DFT results

1. defect stannite ZnGa2Se4 in I-42m, no. 121: DFT-HSE06 calculated smallest direct gap 2.09 eV, bandgap calculated with spin–orbit coupling (SOC) 1.95 eV, calculated min. direct gap (incl. SOC) 1.95 eV [measured: band gap = 2.32 eV (defective stannite, single crystal, 298 K, optical absorption)]